Relaxed structures from a DFT study of interstitial Si in MoTe2 (P63/mmc)

They can include metastable forms and reference structures, such as a clean host or a free molecule. Learned potentials proposed many of the starting structures, and made any amorphous part.

A periodic cell (Mo18SiTe36, charge +2), relaxed in r2SCAN+rVV10 with forces of up to 0.14 eV/Å left:
55
Lattice="10.6266 0 0 5.3133 9.2029 0 0 0 14.1809" pbc="T T T"
Te 10.636 4.207 1.593
Te 8.946 7.125 1.593
Te 12.346 7.129 1.616
Te 1.792 1.044 1.709
Te 5.297 0.989 1.776
Te 8.821 1.056 1.754
Te 3.496 4.091 1.771
Te 7.14 4.105 1.752
Te 5.34 7.069 1.756
Si 0.025 0.044 3.525
Mo 3.485 2.018 3.531
Mo 7.071 2.056 3.531
Mo 10.646 2.405 3.53
Mo 5.32 5.053 3.532
Mo 8.974 5.188 3.528
Mo 12.278 5.176 3.531
Mo 7.386 8.043 3.526
Mo 10.62 8.048 3.526
Mo 13.928 8.03 3.529
Te 5.296 0.988 5.28
Te 8.818 1.064 5.315
Te 3.495 4.094 5.291
Te 7.141 4.109 5.308
Te 5.338 7.083 5.295
Te 1.793 1.041 5.354
Te 12.342 7.131 5.442
Te 10.633 4.207 5.467
Te 8.946 7.127 5.457
Te 3.538 2.042 8.819
Te 7.079 2.041 8.823
Te 10.624 2.048 8.829
Te 5.309 5.108 8.822
Te 8.846 5.113 8.831
Te 12.4 5.112 8.825
Te 7.083 8.178 8.831
Te 10.626 8.185 8.824
Te 14.169 8.177 8.83
Mo 1.778 1.031 10.617
Mo 5.313 1.026 10.617
Mo 8.857 1.029 10.616
Mo 3.546 4.089 10.616
Mo 7.083 4.09 10.617
Mo 10.632 4.103 10.615
Mo 5.318 7.155 10.619
Mo 8.868 7.162 10.618
Mo 12.396 7.16 10.617
Te 3.538 2.041 12.415
Te 7.08 2.04 12.411
Te 10.624 2.047 12.404
Te 5.309 5.105 12.412
Te 8.849 5.108 12.403
Te 12.401 5.109 12.407
Te 7.084 8.178 12.404
Te 10.627 8.181 12.41
Te 14.168 8.178 12.405

A periodic cell (Mo18SiTe36, charge +4), relaxed in r2SCAN+rVV10 with forces of up to 0.12 eV/Å left:
55
Lattice="10.6266 0 0 5.3133 9.2029 0 0 0 14.1809" pbc="T T T"
Si 3.555 2.047 0.595
Te 5.492 0.913 1.736
Te 7.118 4.11 1.746
Te 10.592 4.11 1.738
Te 3.54 4.308 1.718
Te 8.854 7.121 1.738
Te 1.613 0.928 1.76
Te 8.86 1.038 1.79
Te 5.327 7.155 1.787
Te 12.384 7.151 1.771
Mo 3.546 2.05 3.452
Mo 7.089 2.097 3.567
Mo 10.616 2.104 3.573
Mo 5.36 5.087 3.566
Mo 8.855 5.114 3.569
Mo 12.34 5.088 3.564
Mo 7.128 8.14 3.575
Mo 10.577 8.139 3.568
Mo 14.158 8.172 3.571
Te 1.816 1.049 5.313
Te 5.278 1.041 5.311
Te 3.541 4.053 5.309
Te 8.855 1.034 5.365
Te 7.095 4.098 5.397
Te 10.619 4.102 5.405
Te 5.317 7.149 5.367
Te 8.858 7.148 5.41
Te 12.384 7.146 5.372
Te 7.097 2.043 8.774
Te 10.609 2.035 8.776
Te 5.32 5.124 8.772
Te 12.386 5.13 8.77
Te 7.068 8.167 8.775
Te 10.636 8.163 8.772
Te 8.86 5.115 8.936
Te 14.163 8.173 8.93
Te 3.542 2.043 9.016
Mo 1.585 0.914 10.637
Mo 5.509 0.904 10.639
Mo 8.855 1.14 10.638
Mo 6.976 4.028 10.621
Mo 10.752 4.018 10.624
Mo 3.538 4.323 10.634
Mo 5.415 7.099 10.635
Mo 12.294 7.099 10.633
Mo 8.856 7.307 10.626
Te 3.547 2.051 12.056
Te 8.859 5.112 12.312
Te 14.162 8.173 12.341
Te 10.601 2.043 12.483
Te 7.11 2.054 12.482
Te 5.337 5.13 12.481
Te 12.369 5.134 12.491
Te 10.634 8.144 12.493
Te 7.07 8.156 12.486

A periodic cell (Mo18SiTe36), relaxed in r2SCAN+rVV10 with forces of up to 0.10 eV/Å left:
55
Lattice="10.6266 0 0 5.3133 9.2029 0 0 0 14.1809" pbc="T T T"
Te 10.63 4.195 1.627
Te 8.943 7.11 1.621
Te 12.335 7.119 1.601
Te 3.52 4.107 1.749
Te 7.109 4.105 1.729
Te 5.315 0.992 1.753
Te 1.823 1.056 1.756
Te 8.807 1.073 1.762
Te 5.331 7.088 1.765
Mo 3.566 2.06 3.526
Mo 7.048 2.074 3.526
Mo 10.635 2.356 3.523
Mo 5.32 5.06 3.529
Mo 8.905 5.144 3.524
Mo 12.333 5.171 3.525
Mo 7.361 8.032 3.519
Mo 13.896 8.022 3.52
Mo 10.643 8.084 3.523
Si 15.935 9.198 3.521
Te 5.316 0.991 5.296
Te 1.821 1.054 5.294
Te 8.813 1.07 5.286
Te 3.517 4.107 5.304
Te 7.113 4.105 5.323
Te 5.331 7.095 5.285
Te 10.63 4.194 5.42
Te 8.942 7.111 5.423
Te 12.336 7.121 5.444
Te 3.54 2.042 8.825
Te 7.081 2.042 8.826
Te 10.625 2.043 8.83
Te 5.311 5.111 8.825
Te 8.85 5.111 8.833
Te 12.398 5.112 8.831
Te 7.082 8.181 8.83
Te 10.626 8.182 8.834
Te 14.171 8.182 8.83
Mo 1.776 1.028 10.622
Mo 5.315 1.03 10.623
Mo 8.858 1.03 10.623
Mo 3.549 4.09 10.621
Mo 7.083 4.091 10.621
Mo 10.63 4.093 10.621
Mo 5.318 7.159 10.621
Mo 8.857 7.163 10.623
Mo 12.405 7.164 10.623
Te 3.54 2.044 12.419
Te 7.08 2.044 12.419
Te 10.626 2.045 12.416
Te 5.31 5.111 12.417
Te 8.849 5.109 12.411
Te 12.4 5.11 12.409
Te 7.081 8.181 12.415
Te 10.626 8.181 12.413
Te 14.171 8.181 12.415

A periodic cell (Mo18SiTe36, charge -2), relaxed in r2SCAN+rVV10:
55
Lattice="10.6266 0 0 5.3133 9.2029 0 0 0 14.1809" pbc="T T T"
Te 1.779 1.012 1.624
Te 5.31 0.993 1.618
Te 8.848 1.01 1.631
Te 3.564 4.093 1.627
Te 7.063 4.093 1.618
Te 10.627 4.086 1.624
Te 5.312 7.13 1.621
Te 8.872 7.158 1.607
Te 12.377 7.156 1.61
Mo 3.565 2.037 3.394
Mo 7.05 2.044 3.394
Mo 10.629 2.028 3.409
Mo 5.317 5.102 3.428
Mo 8.831 5.128 3.382
Mo 12.411 5.126 3.389
Mo 7.096 8.139 3.384
Mo 14.153 8.131 3.39
Mo 10.622 8.163 3.433
Te 1.832 0.969 5.138
Te 8.803 0.976 5.132
Te 10.623 4.158 5.13
Te 5.315 1.013 5.224
Te 3.544 4.084 5.215
Te 7.092 4.08 5.22
Te 8.846 7.141 5.218
Te 12.399 7.143 5.224
Te 5.315 7.151 5.214
Te 10.651 2.079 7.453
Te 3.462 2.027 8.962
Te 7.148 2.021 8.962
Te 5.311 5.122 9.049
Te 8.905 5.075 8.971
Te 12.342 5.07 8.968
Te 7.071 8.249 8.965
Te 14.178 8.255 8.959
Te 10.612 8.173 9.065
Si 10.64 2.061 9.819
Mo 5.308 1.144 10.767
Mo 3.457 4.045 10.759
Mo 7.177 4.033 10.765
Mo 8.741 7.1 10.785
Mo 12.501 7.106 10.773
Mo 5.31 7.283 10.768
Mo 1.908 0.939 10.913
Mo 8.732 0.955 10.898
Mo 10.623 4.261 10.916
Te 5.314 5.12 12.452
Te 10.622 8.18 12.451
Te 10.627 2.049 12.596
Te 3.591 2.083 12.632
Te 7.036 2.065 12.629
Te 8.795 5.138 12.642
Te 12.458 5.141 12.634
Te 7.078 8.124 12.645
Te 14.162 8.139 12.635

A periodic cell (Mo18SiTe36, charge -1, atomic moments summing to 0.8 μB), relaxed in r2SCAN+rVV10 with forces of up to 0.16 eV/Å left:
55
Lattice="10.6266 0 0 5.3133 9.2029 0 0 0 14.1809" pbc="T T T"
Te 1.785 1.012 1.636
Te 5.311 0.994 1.625
Te 8.846 1.006 1.633
Te 3.565 4.102 1.635
Te 7.065 4.096 1.626
Te 10.629 4.089 1.638
Te 5.309 7.13 1.628
Te 12.377 7.144 1.638
Te 8.876 7.156 1.61
Mo 7.052 2.045 3.399
Mo 10.62 2.028 3.411
Mo 3.578 2.059 3.402
Mo 5.315 5.106 3.444
Mo 8.826 5.132 3.394
Mo 12.42 5.107 3.418
Mo 7.096 8.122 3.391
Mo 14.158 8.135 3.406
Mo 10.619 8.165 3.447
Te 1.839 0.965 5.111
Te 8.802 0.987 5.146
Te 10.603 4.142 5.143
Te 5.321 1.022 5.232
Te 3.555 4.084 5.241
Te 7.088 4.082 5.227
Te 8.848 7.142 5.231
Te 12.404 7.143 5.235
Te 5.318 7.154 5.23
Te 10.821 2.06 7.445
Te 3.497 2.032 8.957
Te 7.138 2.028 8.957
Te 5.309 5.117 9.036
Te 8.887 5.081 8.958
Te 12.343 5.08 8.96
Te 7.066 8.233 8.954
Te 10.61 8.177 9.042
Te 14.17 8.25 8.958
Si 10.574 2.053 9.804
Mo 5.31 1.126 10.765
Mo 7.163 4.043 10.764
Mo 3.461 4.051 10.752
Mo 8.758 7.11 10.769
Mo 12.479 7.114 10.762
Mo 5.302 7.268 10.761
Mo 8.715 0.949 10.892
Mo 1.887 0.96 10.874
Mo 10.617 4.253 10.893
Te 5.309 5.12 12.458
Te 10.617 8.181 12.46
Te 10.617 2.05 12.588
Te 3.575 2.078 12.614
Te 7.027 2.068 12.63
Te 8.799 5.145 12.629
Te 12.444 5.137 12.62
Te 7.077 8.139 12.619
Te 14.154 8.131 12.63

A periodic cell (Mo18SiTe36, charge +1, atomic moments summing to 0.9 μB), relaxed in r2SCAN+rVV10 with forces of up to 0.11 eV/Å left:
55
Lattice="10.6266 0 0 5.3133 9.2029 0 0 0 14.1809" pbc="T T T"
Te 10.634 4.201 1.611
Te 8.946 7.117 1.611
Te 12.342 7.125 1.613
Te 1.803 1.045 1.729
Te 7.125 4.109 1.743
Te 5.305 0.991 1.764
Te 8.814 1.067 1.754
Te 3.506 4.098 1.762
Te 5.333 7.086 1.762
Si 0.02 0.026 3.528
Mo 3.521 2.033 3.529
Mo 7.059 2.065 3.528
Mo 10.638 2.383 3.53
Mo 5.318 5.059 3.53
Mo 8.944 5.166 3.529
Mo 12.304 5.174 3.53
Mo 7.373 8.03 3.528
Mo 13.916 8.03 3.529
Mo 10.634 8.068 3.528
Te 1.804 1.044 5.33
Te 5.306 0.991 5.291
Te 8.813 1.066 5.304
Te 3.506 4.097 5.298
Te 7.125 4.107 5.316
Te 5.333 7.087 5.296
Te 10.633 4.2 5.449
Te 8.947 7.117 5.445
Te 12.341 7.126 5.444
Te 3.539 2.042 8.82
Te 7.08 2.042 8.822
Te 10.624 2.045 8.826
Te 5.31 5.108 8.82
Te 8.848 5.111 8.831
Te 12.4 5.113 8.828
Te 7.082 8.179 8.827
Te 10.626 8.183 8.828
Te 14.171 8.18 8.827
Mo 1.775 1.028 10.616
Mo 5.314 1.029 10.617
Mo 8.857 1.029 10.617
Mo 3.548 4.09 10.617
Mo 7.082 4.09 10.617
Mo 10.631 4.096 10.616
Mo 5.318 7.156 10.617
Mo 8.861 7.163 10.618
Mo 12.403 7.163 10.617
Te 3.538 2.042 12.413
Te 7.08 2.042 12.413
Te 10.624 2.046 12.407
Te 5.309 5.108 12.413
Te 8.849 5.109 12.404
Te 12.4 5.111 12.405
Te 7.081 8.18 12.407
Te 10.627 8.181 12.408
Te 14.17 8.18 12.407

A periodic cell (Mo38SiTe76, charge +2), relaxed in r2SCAN+rVV10:
115
Lattice="-12.3977 -9.2029 0 -14.1688 6.1353 0 -7.0844 0 -14.1809" pbc="T T T"
Te -19.484 -4.965 -12.562
Te -17.592 4.025 -12.55
Te -10.723 -2.111 -12.527
Te -17.667 -8.152 -12.441
Te -26.527 -5.124 -12.423
Te -22.996 -5.089 -12.423
Te -15.959 -5.104 -12.421
Te -28.335 -2.073 -12.417
Te -14.178 -2.055 -12.433
Te -24.796 -2.045 -12.447
Te -21.26 -2.001 -12.424
Te -17.703 -2.023 -12.436
Te -26.589 0.996 -12.426
Te -23.05 1.022 -12.431
Te -19.45 1.029 -12.427
Te -15.914 1.012 -12.429
Te -12.392 1.002 -12.435
Te -8.894 1.058 -12.415
Te -21.242 4.027 -12.403
Mo -15.942 -7.16 -10.633
Mo -19.46 -6.792 -10.637
Mo -28.34 -4.152 -10.632
Mo -24.769 -4.071 -10.634
Mo -21.194 -4.051 -10.635
Mo -17.768 -4.07 -10.635
Mo -14.183 -4.092 -10.633
Mo -9.102 -1.168 -10.635
Mo -26.559 -1.051 -10.632
Mo -12.39 -1.058 -10.634
Mo -23.054 -1.011 -10.633
Mo -19.464 -1.009 -10.635
Mo -15.933 -1.027 -10.633
Si -7.046 0.049 -10.638
Mo -21.252 1.997 -10.634
Mo -14.14 2.029 -10.633
Mo -24.834 2.055 -10.633
Mo -17.662 2.084 -10.634
Mo -10.648 2.061 -10.636
Mo -19.173 4.968 -10.634
Te -8.893 1.059 -8.859
Te -21.245 4.028 -8.867
Te -17.671 -8.152 -8.829
Te -22.995 -5.088 -8.848
Te -15.962 -5.102 -8.847
Te -12.42 -5.139 -8.839
Te -28.337 -2.073 -8.847
Te -14.179 -2.054 -8.833
Te -24.796 -2.046 -8.819
Te -21.26 -2.002 -8.845
Te -17.705 -2.024 -8.834
Te -23.049 1.022 -8.835
Te -19.453 1.028 -8.84
Te -15.913 1.013 -8.838
Te -12.391 1.001 -8.833
Te -14.131 4.08 -8.844
Te -19.486 -4.966 -8.71
Te -10.723 -2.109 -8.742
Te -17.595 4.025 -8.717
Te -19.479 -7.156 -5.342
Te -15.938 -7.157 -5.343
Te -12.401 -7.16 -5.337
Te -24.794 -4.092 -5.337
Te -21.257 -4.085 -5.335
Te -17.705 -4.084 -5.336
Te -14.17 -4.09 -5.34
Te -10.628 -4.095 -5.342
Te -23.025 -1.024 -5.34
Te -19.482 -1.022 -5.34
Te -15.942 -1.02 -5.337
Te -12.402 -1.02 -5.34
Te -8.853 -1.022 -5.346
Te -5.311 -1.022 -5.34
Te -21.252 2.043 -5.344
Te -17.709 2.04 -5.333
Te -14.168 2.047 -5.339
Te -10.625 2.048 -5.344
Te -15.935 5.112 -5.334
Mo -10.628 -2.046 -3.553
Mo -14.173 -8.181 -3.541
Mo -23.025 -5.114 -3.54
Mo -19.479 -5.11 -3.547
Mo -15.94 -5.114 -3.543
Mo -12.399 -5.112 -3.543
Mo -8.856 -5.114 -3.548
Mo -24.796 -2.045 -3.545
Mo -21.255 -2.042 -3.542
Mo -17.713 -2.043 -3.54
Mo -14.171 -2.043 -3.545
Mo -7.086 -2.047 -3.548
Mo -19.484 1.019 -3.544
Mo -15.936 1.023 -3.54
Mo -12.397 1.025 -3.546
Mo -8.854 1.024 -3.55
Mo -5.312 1.025 -3.544
Mo -17.71 4.09 -3.543
Mo -14.168 4.088 -3.541
Te -21.248 -4.088 -1.751
Te -14.171 -4.085 -1.752
Te -10.622 -4.086 -1.754
Te -7.087 -4.091 -1.751
Te -12.395 -1.021 -1.752
Te -8.857 -1.023 -1.756
Te -5.318 -1.021 -1.754
Te -17.712 2.042 -1.751
Te -10.624 2.04 -1.752
Te -7.084 2.046 -1.751
Te -15.941 -7.155 -1.744
Te -12.398 -7.157 -1.749
Te -24.796 -4.089 -1.746
Te -17.71 -4.09 -1.747
Te -23.028 -1.021 -1.745
Te -19.485 -1.021 -1.745
Te -15.939 -1.021 -1.745
Te -14.165 2.045 -1.743
Te -15.94 5.112 -1.744

A periodic cell (Mo38SiTe76), relaxed in r2SCAN+rVV10:
115
Lattice="-12.3977 -9.2029 0 -14.1688 6.1353 0 -7.0844 0 -14.1809" pbc="T T T"
Te -19.481 -4.98 -12.542
Te -10.74 -2.112 -12.542
Te -24.794 -2.044 -12.453
Te -17.591 4.028 -12.542
Te -17.649 -8.145 -12.4
Te -26.523 -5.123 -12.427
Te -23.004 -5.086 -12.437
Te -15.953 -5.094 -12.436
Te -28.319 -2.072 -12.435
Te -14.188 -2.053 -12.441
Te -21.262 -2.004 -12.426
Te -17.704 -2.022 -12.439
Te -26.594 0.995 -12.425
Te -23.055 1.024 -12.438
Te -19.456 1.028 -12.44
Te -15.918 1.01 -12.44
Te -12.403 0.999 -12.438
Te -8.907 1.057 -12.406
Te -21.25 4.025 -12.404
Mo -15.883 -7.128 -10.637
Mo -19.481 -6.832 -10.639
Mo -28.321 -4.137 -10.639
Mo -24.764 -4.067 -10.64
Mo -21.216 -4.056 -10.64
Mo -17.744 -4.062 -10.639
Mo -14.192 -4.088 -10.638
Mo -9.134 -1.185 -10.641
Mo -26.559 -1.059 -10.639
Mo -12.404 -1.067 -10.639
Mo -23.058 -1.008 -10.64
Mo -19.467 -1 -10.64
Mo -15.936 -1.022 -10.639
Si -7.082 -0.001 -10.641
Mo -21.253 1.984 -10.641
Mo -14.153 2.024 -10.639
Mo -24.84 2.059 -10.64
Mo -17.667 2.061 -10.64
Mo -10.674 2.076 -10.641
Mo -19.196 4.952 -10.64
Te -17.652 -8.146 -8.874
Te -12.424 -5.141 -8.852
Te -21.261 -2.005 -8.854
Te -8.909 1.056 -8.877
Te -21.25 4.025 -8.878
Te -14.125 4.08 -8.852
Te -23.006 -5.087 -8.844
Te -15.954 -5.092 -8.839
Te -28.319 -2.072 -8.841
Te -14.187 -2.053 -8.837
Te -24.792 -2.046 -8.826
Te -17.705 -2.021 -8.84
Te -23.054 1.024 -8.843
Te -19.456 1.026 -8.841
Te -15.919 1.01 -8.839
Te -12.402 1 -8.841
Te -19.484 -4.98 -8.737
Te -10.737 -2.112 -8.738
Te -17.591 4.026 -8.738
Te -19.481 -7.157 -5.352
Te -8.856 -1.023 -5.354
Te -21.254 2.041 -5.352
Te -15.935 -7.156 -5.346
Te -12.399 -7.159 -5.338
Te -24.796 -4.09 -5.338
Te -21.259 -4.085 -5.342
Te -17.705 -4.084 -5.343
Te -14.167 -4.089 -5.343
Te -10.63 -4.098 -5.342
Te -23.026 -1.025 -5.342
Te -19.482 -1.023 -5.346
Te -15.94 -1.02 -5.343
Te -12.404 -1.02 -5.344
Te -5.311 -1.022 -5.349
Te -17.708 2.041 -5.34
Te -14.169 2.048 -5.342
Te -10.629 2.047 -5.347
Te -15.934 5.114 -5.337
Mo -19.48 -5.112 -3.555
Mo -10.627 -2.044 -3.555
Mo -7.086 -2.048 -3.556
Mo -19.485 1.021 -3.55
Mo -8.854 1.022 -3.555
Mo -5.312 1.026 -3.553
Mo -14.17 -8.179 -3.542
Mo -23.024 -5.113 -3.543
Mo -15.938 -5.112 -3.547
Mo -12.399 -5.113 -3.541
Mo -8.853 -5.114 -3.548
Mo -24.795 -2.045 -3.542
Mo -21.253 -2.042 -3.546
Mo -17.711 -2.041 -3.545
Mo -14.171 -2.044 -3.546
Mo -15.936 1.022 -3.544
Mo -12.399 1.024 -3.547
Mo -17.711 4.091 -3.548
Mo -14.167 4.089 -3.54
Te -21.246 -4.089 -1.754
Te -17.712 -4.091 -1.753
Te -10.621 -4.086 -1.755
Te -7.084 -4.088 -1.754
Te -12.395 -1.023 -1.752
Te -8.856 -1.023 -1.759
Te -5.32 -1.02 -1.76
Te -17.713 2.042 -1.754
Te -10.623 2.039 -1.755
Te -7.084 2.045 -1.756
Te -15.944 -7.155 -1.748
Te -12.398 -7.158 -1.744
Te -24.794 -4.09 -1.743
Te -14.172 -4.086 -1.75
Te -23.024 -1.021 -1.746
Te -19.483 -1.02 -1.749
Te -15.94 -1.021 -1.747
Te -14.167 2.044 -1.743
Te -15.942 5.113 -1.746

A periodic cell (Mo38SiTe76, charge +1, atomic moments summing to 0.9 μB), relaxed in r2SCAN+rVV10:
115
Lattice="-12.3977 -9.2029 0 -14.1688 6.1353 0 -7.0844 0 -14.1809" pbc="T T T"
Te -19.486 -4.969 -12.55
Te -10.727 -2.112 -12.529
Te -24.797 -2.046 -12.451
Te -17.595 4.019 -12.545
Te -17.665 -8.151 -12.426
Te -26.529 -5.125 -12.422
Te -23.004 -5.087 -12.427
Te -15.958 -5.099 -12.424
Te -28.33 -2.073 -12.424
Te -14.18 -2.055 -12.433
Te -21.264 -2.003 -12.424
Te -17.704 -2.025 -12.437
Te -26.59 0.996 -12.425
Te -23.054 1.019 -12.436
Te -19.453 1.022 -12.435
Te -15.916 1.006 -12.435
Te -12.4 1.001 -12.437
Te -8.907 1.06 -12.408
Te -21.246 4.016 -12.4
Mo -15.925 -7.151 -10.635
Mo -19.473 -6.804 -10.635
Mo -28.34 -4.144 -10.636
Mo -24.771 -4.067 -10.635
Mo -21.208 -4.055 -10.635
Mo -17.76 -4.067 -10.634
Mo -14.186 -4.093 -10.633
Mo -9.111 -1.173 -10.636
Mo -26.561 -1.056 -10.634
Mo -12.392 -1.059 -10.634
Mo -23.059 -1.011 -10.635
Mo -19.467 -1.007 -10.636
Mo -15.936 -1.026 -10.634
Si -7.052 0.04 -10.637
Mo -21.252 1.98 -10.636
Mo -14.151 2.021 -10.635
Mo -24.832 2.056 -10.634
Mo -17.666 2.065 -10.636
Mo -10.665 2.069 -10.635
Mo -19.186 4.956 -10.636
Te -8.906 1.059 -8.865
Te -21.246 4.016 -8.873
Te -17.666 -8.154 -8.845
Te -23.005 -5.087 -8.843
Te -15.961 -5.1 -8.844
Te -12.42 -5.141 -8.842
Te -28.331 -2.074 -8.846
Te -14.18 -2.055 -8.833
Te -24.796 -2.047 -8.818
Te -21.263 -2.004 -8.846
Te -17.705 -2.024 -8.833
Te -23.051 1.018 -8.835
Te -19.454 1.021 -8.837
Te -15.917 1.007 -8.834
Te -12.4 1.002 -8.831
Te -14.133 4.078 -8.847
Te -19.487 -4.97 -8.719
Te -10.724 -2.11 -8.741
Te -17.596 4.019 -8.727
Te -19.48 -7.156 -5.344
Te -15.938 -7.157 -5.343
Te -12.4 -7.16 -5.337
Te -24.795 -4.092 -5.337
Te -21.258 -4.085 -5.336
Te -17.706 -4.084 -5.338
Te -14.169 -4.089 -5.341
Te -10.63 -4.096 -5.341
Te -23.027 -1.025 -5.34
Te -19.483 -1.022 -5.342
Te -15.94 -1.019 -5.34
Te -12.402 -1.02 -5.342
Te -8.854 -1.023 -5.348
Te -5.312 -1.023 -5.342
Te -21.254 2.042 -5.347
Te -17.709 2.041 -5.336
Te -14.168 2.048 -5.34
Te -10.626 2.047 -5.344
Te -15.935 5.113 -5.335
Mo -10.627 -2.044 -3.552
Mo -7.086 -2.048 -3.55
Mo -8.853 1.022 -3.55
Mo -14.171 -8.18 -3.541
Mo -23.023 -5.114 -3.54
Mo -19.479 -5.111 -3.549
Mo -15.939 -5.113 -3.544
Mo -12.399 -5.112 -3.542
Mo -8.855 -5.115 -3.546
Mo -24.795 -2.046 -3.542
Mo -21.254 -2.041 -3.542
Mo -17.711 -2.041 -3.541
Mo -14.17 -2.043 -3.545
Mo -19.484 1.021 -3.545
Mo -15.936 1.023 -3.541
Mo -12.398 1.024 -3.545
Mo -5.312 1.025 -3.546
Mo -17.71 4.09 -3.543
Mo -14.167 4.089 -3.539
Te -21.247 -4.089 -1.75
Te -14.172 -4.085 -1.75
Te -10.622 -4.086 -1.753
Te -12.396 -1.022 -1.75
Te -8.856 -1.023 -1.755
Te -5.319 -1.022 -1.754
Te -17.713 2.042 -1.75
Te -10.623 2.039 -1.752
Te -7.084 2.046 -1.751
Te -15.943 -7.155 -1.745
Te -12.398 -7.157 -1.747
Te -24.795 -4.091 -1.744
Te -17.71 -4.09 -1.748
Te -7.086 -4.091 -1.75
Te -23.026 -1.021 -1.744
Te -19.483 -1.021 -1.745
Te -15.939 -1.021 -1.744
Te -14.166 2.044 -1.742
Te -15.941 5.112 -1.744

A periodic cell (Mo18SiTe36, charge +2), relaxed in HSE06 with forces of up to 0.13 eV/Å left:
55
Lattice="10.6266 0 0 5.3133 9.2029 0 0 0 14.1809" pbc="T T T"
Te 10.636 4.199 1.61
Te 8.944 7.124 1.612
Te 12.342 7.126 1.643
Te 1.791 1.041 1.72
Te 5.295 0.985 1.798
Te 8.822 1.062 1.765
Te 3.491 4.091 1.795
Te 7.142 4.11 1.777
Te 5.333 7.085 1.774
Si 0.03 0.041 3.526
Mo 3.485 2.013 3.529
Mo 7.074 2.055 3.53
Mo 10.651 2.394 3.531
Mo 5.319 5.064 3.529
Mo 8.996 5.197 3.529
Mo 12.259 5.18 3.531
Mo 7.383 8.046 3.526
Mo 10.617 8.033 3.527
Mo 13.934 8.04 3.53
Te 1.792 1.037 5.338
Te 5.295 0.984 5.258
Te 8.82 1.06 5.298
Te 3.492 4.09 5.265
Te 7.141 4.112 5.281
Te 5.336 7.087 5.279
Te 8.945 7.125 5.441
Te 12.34 7.13 5.415
Te 10.635 4.199 5.454
Te 3.539 2.042 8.842
Te 7.081 2.042 8.844
Te 10.625 2.048 8.849
Te 5.31 5.109 8.844
Te 12.401 5.112 8.849
Te 10.627 8.184 8.847
Te 8.848 5.112 8.853
Te 7.085 8.178 8.852
Te 14.169 8.177 8.85
Mo 1.775 1.028 10.617
Mo 5.313 1.026 10.617
Mo 8.857 1.028 10.615
Mo 3.546 4.088 10.617
Mo 7.081 4.089 10.617
Mo 10.631 4.101 10.616
Mo 5.317 7.156 10.619
Mo 8.866 7.161 10.619
Mo 12.396 7.16 10.617
Te 3.538 2.043 12.392
Te 7.082 2.041 12.39
Te 10.625 2.048 12.383
Te 5.31 5.108 12.392
Te 8.85 5.109 12.382
Te 12.401 5.111 12.385
Te 7.085 8.178 12.384
Te 10.628 8.183 12.388
Te 14.168 8.18 12.384

A periodic cell (Mo18SiTe36, charge +1, net moment 1 μB), relaxed in HSE06:
55
Lattice="10.6266 0 0 5.3133 9.2029 0 0 0 14.1809" pbc="T T T"
Te 10.634 4.198 1.638
Te 8.946 7.116 1.639
Te 12.34 7.125 1.64
Te 1.804 1.046 1.75
Te 5.305 0.991 1.785
Te 8.813 1.065 1.774
Te 3.507 4.096 1.782
Te 7.12 4.106 1.766
Te 5.328 7.089 1.78
Si 0.019 0.022 3.528
Mo 3.527 2.036 3.529
Mo 7.06 2.062 3.528
Mo 10.638 2.37 3.53
Mo 5.317 5.065 3.53
Mo 8.945 5.165 3.529
Mo 12.306 5.176 3.529
Mo 7.363 8.036 3.528
Mo 13.924 8.038 3.529
Mo 10.637 8.067 3.528
Te 1.804 1.044 5.307
Te 5.305 0.99 5.272
Te 8.813 1.065 5.284
Te 3.507 4.096 5.276
Te 7.121 4.105 5.291
Te 5.329 7.089 5.277
Te 10.634 4.198 5.421
Te 8.946 7.117 5.417
Te 12.34 7.125 5.417
Te 3.54 2.043 8.844
Te 7.081 2.043 8.845
Te 10.625 2.045 8.849
Te 5.311 5.11 8.844
Te 7.083 8.18 8.849
Te 14.171 8.181 8.849
Te 8.85 5.111 8.854
Te 12.4 5.113 8.852
Te 10.627 8.183 8.852
Mo 1.774 1.027 10.617
Mo 5.314 1.028 10.618
Mo 8.857 1.028 10.618
Mo 3.548 4.09 10.617
Mo 7.081 4.09 10.617
Mo 10.63 4.094 10.617
Mo 5.317 7.157 10.617
Mo 8.859 7.163 10.618
Mo 12.403 7.163 10.617
Te 3.539 2.043 12.39
Te 7.081 2.043 12.39
Te 10.625 2.045 12.386
Te 5.311 5.11 12.39
Te 8.851 5.11 12.38
Te 12.401 5.112 12.382
Te 7.082 8.179 12.386
Te 10.628 8.182 12.384
Te 14.171 8.181 12.386

A periodic cell (Mo18SiTe36), relaxed in HSE06:
55
Lattice="10.6266 0 0 5.3133 9.2029 0 0 0 14.1809" pbc="T T T"
Te 12.334 7.119 1.634
Te 10.63 4.191 1.658
Te 8.941 7.111 1.653
Te 5.316 0.996 1.773
Te 1.817 1.053 1.776
Te 8.814 1.068 1.781
Te 3.522 4.106 1.769
Te 7.108 4.104 1.752
Te 5.329 7.097 1.783
Mo 3.565 2.059 3.525
Mo 7.051 2.072 3.523
Mo 10.633 2.343 3.527
Mo 5.319 5.066 3.526
Mo 8.901 5.141 3.525
Mo 12.339 5.167 3.526
Mo 7.348 8.036 3.525
Mo 13.906 8.028 3.526
Mo 10.643 8.092 3.524
Si 15.934 9.197 3.525
Te 5.317 0.995 5.276
Te 1.819 1.054 5.274
Te 8.812 1.069 5.268
Te 3.521 4.105 5.282
Te 7.109 4.103 5.298
Te 5.33 7.096 5.268
Te 10.63 4.192 5.394
Te 8.941 7.111 5.397
Te 12.333 7.119 5.417
Te 3.541 2.044 8.847
Te 7.082 2.043 8.848
Te 5.311 5.112 8.847
Te 7.083 8.181 8.85
Te 10.626 2.044 8.85
Te 8.851 5.111 8.855
Te 12.399 5.112 8.854
Te 10.626 8.183 8.855
Te 14.171 8.183 8.851
Mo 1.775 1.027 10.621
Mo 5.315 1.029 10.621
Mo 8.858 1.028 10.622
Mo 3.548 4.09 10.62
Mo 7.083 4.091 10.621
Mo 10.629 4.092 10.621
Mo 5.317 7.159 10.62
Mo 8.857 7.162 10.621
Mo 12.404 7.163 10.621
Te 3.541 2.045 12.395
Te 7.082 2.044 12.395
Te 10.626 2.045 12.393
Te 5.311 5.112 12.394
Te 8.851 5.11 12.387
Te 12.4 5.111 12.386
Te 7.082 8.181 12.392
Te 10.627 8.182 12.388
Te 14.172 8.181 12.392
